Computed values

La5CuBi3 (P63/mcm), Cu-site Pd (Pd_{Cu}), 1/4 substitution by GAM (remark: doubtful: it includes the strain energy of another functional's geometry) => substitutional energy -1.21 eV
Ta2Mo3 (101) (P4/mmm), thickness t = 12.5 Å by DFT-HSE06 => mean density of states in a window of roughly ±0.2 eV centred on EF 0.587 states/eV per atom
MgZrRhZn (F-43m) by DFT-PBEsol => compression modulus 126 GPa
CrPO5 (P4/n) by DFT-HSE06 (remark: doubtful) => mh* (harmonic average over directions) 3.944 m_0
Fe4As4Sb3P (Cm) by DFT-r2SCAN => mean density of states in a window of roughly ±0.4 eV centred on EF 0.337 states/eV per atom, mixing energy relative to FeAsP and FeAsSb in the P2/m structure -2.217 meV atom⁻¹
La3CoGaS7 (P63), neutral Cu interstitial (Cu_{i}), 24-atom cell, μi = μi(pure element) by r²SCAN+rVV10 (remark: doubtful: it includes the strain energy of another functional's geometry) => defect formation energy 0.33 eV
Sb4Te3 (R-3m), Te-site S (S_{Te}) (3-fold site), dopant: S, 3.7% by DFT-HSE06 (remark: doubtful) => calculated widest DOS gap near the Fermi level EF 0.255 eV, calculated E_gap (HOMO-LUMO) 0.255 eV
LiFeMoO4Cl (P21/m), Fe-site Ag (Ag_{Fe}), 1/4 substitution by r²SCANh => calculated widest DOS gap near the Fermi level EF 0.976 eV, calculated E_gap (HOMO-LUMO) 0.686 eV, net μ_spin per cell 13 μ_B, largest single-site spin moment (m_max) 4.048 μ_B
Pb5Se4Te (I4/mmm) by WC (remark: doubtful: the gap is so narrow that the bands may be inverted) => mh* (harmonic average over directions) 0.138 m_0
TiV2, (110)-oriented film, approximately 9 Å thick, with Zr on the outermost Ti sites by DFT-PBEsol => E_vac − EF 4.25 eV
Ag4SiSe4 (Cm), Pb substituting for Ag (site 2 of 3), 1 in 16 by DFT-HSE06 => calculated widest DOS gap near the Fermi level EF 1.082 eV, calculated E_gap (HOMO-LUMO) 0.000 eV
ordered Ba0.5Ca0.5F (R-3m) by r²SCAN+SOC => E_form -3.12 eV per atom
Ti5Ni4P4 (P-1), neutral missing Ti atom (v_{Ti}) (4-fold site), 26-atom supercell by BEEF-vdW => mean density of states in a window of roughly ±0.4 eV centred on EF 0.763 states/eV per atom
Ir (I4/mmm), Re substituting for Ir, 1 in 36 by DFT-HSE06 => substitutional energy -0.88 eV
Ca2Ni2GaC (100) (Immm), thickness t = 4.0 Å by DFT-r2SCAN => average nearest-neighbor distance 2.094 Å, slab thickness between the outermost nuclei 3.254 Å, minimum nearest-neighbour distance 1.755 Å
Pt7Cu (Fm-3m), Pt-site Ni (Ni_{Pt}) (next to 12 Pt), 1/28 substitution by DFT-r2SCAN => mean density of states in a window of roughly ±0.4 eV centred on EF 1.134 states/eV per atom
Mn3CoFe6Ni6 (I4mm) by MACE-MPA-0 (machine-learned potential) => VRH shear modulus G 73.09 GPa, Young's modulus (Voigt–Reuss–Hill average) 188.8 GPa, highest Gamma-point phonon wavenumber of the calculated cell 263.3 cm^-1, mixing energy relative to Mn2Fe3Ni3 and Co2Fe3Ni3 in the P4mm structure 4.485 meV atom⁻¹, Poisson's ratio from the Hill-averaged bulk and shear moduli 0.291, polycrystalline P-wave velocity 5.523 km/s
Ru5Co7 (P3m1) by DFT-PBEsol => compression modulus 268 GPa
TiNiSi-type MnCoGe by DFT-PBEsol => lattice constant a 5.699 Å, cell length b 3.722 Å, c lattice constant 6.986 Å, ρ 8.361 g cm⁻³, average nearest-neighbor distance 2.374 Å, minimum nearest-neighbour distance 2.299 Å [lab value: a = 5.966, b = 3.822, c = 7.059 Å (295 K, X-ray powder diffraction, on the paper's own axes)]
Pt4NiAg (110) (P4/mmm), thickness t = 3.9 Å by DFT-HSE06 => mean density of states in a window of roughly ±0.2 eV centred on EF 0.425 states/eV per atom, spin polarization around the Fermi energy 5.44 %, largest single-site spin moment (m_max) 1.472 μ_B
In3Al2NP4 (Cm), neutral H interstitial, 30-atom cell by r²SCANh => calculated widest DOS gap near the Fermi level EF 0.519 eV, calculated E_gap (HOMO-LUMO) 0.512 eV, net μ_spin per cell 0.999 μ_B, largest single-site spin moment (m_max) 0.216 μ_B
La2W2O9 (P-1) by DD-r²SCANH => calculated widest DOS gap near the Fermi level EF 5.297 eV, calculated E_gap (HOMO-LUMO) 5.297 eV
MgZn2Se2Te (P3m1), neutral Te-on-Se antisite defect (Te_{Se}) (site 3 of 4), 48-atom cell, μi = μi(pure element) by WC (remark: doubtful: it includes the strain energy of another functional's geometry) => defect formation energy 0.92 eV
eldfellite (NaFeS2O8), Fe-site Mn (Mn_{Fe}), 1/4 substitution by DFT-HSE06 (remark: not the ground state) => substitutional energy -0.10 eV
CuBiSeTe (R-3m), 2D sheet, thickness 1 layer by DFT (LDA) => electron affinity 4.82 eV
Hf3C2N (P-3m1) by DFT-PBEsol => E_form -1.35 eV per atom
Ru2Al3 (I4/mmm), Ag substituting for Ru, 1 in 10 by DFT-HSE06 => substitutional energy 2.01 eV
BaMgCu2 (R-3m), Pb substituting for Mg, 1 in 8 by DFT-HSE06 => mean density of states in a window of roughly ±0.4 eV centred on EF 0.457 states/eV per atom
Ca2PtO4 (100) (Pbam), thickness t = 14.3 Å by optB86b-vdW => electron affinity 4.13 eV
MgPbS2 (R-3m), Pb-site Ga (Ga_{Pb}), 1/16 substitution by N12 => calculated widest DOS gap near the Fermi level EF 0.693 eV, calculated E_gap (HOMO-LUMO) 0.000 eV
Mg4Ag3Sn (R-3m), neutral Ag-on-Mg antisite defect (Ag_{Mg}) (next to 7 Ag, 6 Mg and 1 Sn), 32-atom supercell by DFT (LDA) => mean density of states in a window of roughly ±0.4 eV centred on EF 0.273 states/eV per atom
ReTe2 (001) (Pa-3), thickness t = 6.5 Å by DFT-r2SCAN => E_vac − EF 4.09 eV